{"compound": "ludlockite PbFe4As10O22", "method": "r²SCAN+U+rVV10", "site magnetic moment (max.) [μB]": 4.02, "magnetization [T]": 0.00, "energy by which FM order is favored over the best competing order [meV per magnetic atom]": -17}
{"compound": "rubidium manganese iron selenide (RbMnFeSe3)", "space_group": "C222_1", "method": "r2SCAN", "site magnetic moment (max.) [μB]": 3.79, "magnetization [T]": 0.00, "energy by which FM order is favored over the best competing order [meV per magnetic atom]": -488}
{"compound": "Mn2NBr", "space_group": "R-3m", "method": "r2SCAN", "site magnetic moment (max.) [μB]": 3.89, "magnetization [T]": 0.00, "energy by which FM order is favored over the best competing order [meV per magnetic atom]": -390.1}
{"compound": "La2Co7", "space_group": "R-3m", "experiment": "La2Co7 (P63/mmc): saturation moment per atom = 0.733 μB", "method": "r2SCAN", "site magnetic moment (max.) [μB]": 1.88, "magnetization [T]": 0.81, "abs((N_↑ − N_↓)/(N_↑ + N_↓)) at EF [%]": 69}
{"compound": "sodium iron fluoride (NaFeF3)", "space_group": "Cmcm", "experiment": "NaFeF3 (Pnma): ordered moment = 4.25 μB (for Fe, at 2 K, by neutron diffraction, on a powder)", "method": "r²SCAN+U", "site magnetic moment (max.) [μB]": 3.47, "magnetization [T]": 0.00, "energy by which FM order is favored over the best competing order [meV per magnetic atom]": -9}
{"compound": "Cs3NiO2", "space_group": "Pnnm", "method": "r²SCAN+rVV10", "remark": "the magnetic order is undecided", "site magnetic moment (max.) [μB]": 0.82, "magnetization [T]": 0.00, "energy by which FM order is favored over the best competing order [meV per magnetic atom]": -0.6}
{"compound": "cesium lithium manganese selenide (CsLiMnSe2)", "space_group": "I-4m2", "method": "r²SCAN+rVV10", "site magnetic moment (max.) [μB]": 4.20, "magnetization [T]": 0.00, "energy by which FM order is favored over the best competing order [meV per magnetic atom]": -101.9}
{"compound": "NiHg7OF", "space_group": "C2/m", "method": "r2SCAN", "site magnetic moment (max.) [μB]": 1.56, "magnetization [T]": 0.00, "abs((N_↑ − N_↓)/(N_↑ + N_↓)) at EF [%]": 0.0, "energy by which FM order is favored over the best competing order [meV per magnetic atom]": -44}
{"compound": "LiYbSi2O6", "space_group": "C2/c", "method": "r2SCAN", "site magnetic moment (max.) [μB]": 0.94}
{"compound": "potassium calcium manganese oxide (KCaMnO4)", "space_group": "Cmcm", "method": "r²SCAN+U", "remark": "the magnetic order is undecided", "site magnetic moment (max.) [μB]": 1.52, "magnetization [T]": 0.00, "energy by which FM order is favored over the best competing order [meV per magnetic atom]": 0.0}
{"compound": "strontium copper oxide (Sr2Cu3O5)", "space_group": "Cmmm", "method": "r2SCAN", "site magnetic moment (max.) [μB]": 0.50, "magnetization [T]": 0.00}
{"compound": "manganese osmium boride (MnOs2B2)", "space_group": "P4/mbm", "method": "r2SCAN", "site magnetic moment (max.) [μB]": 3.42, "magnetization [T]": 0.00, "abs((N_↑ − N_↓)/(N_↑ + N_↓)) at EF [%]": 0.0, "energy by which FM order is favored over the best competing order [meV per magnetic atom]": -132}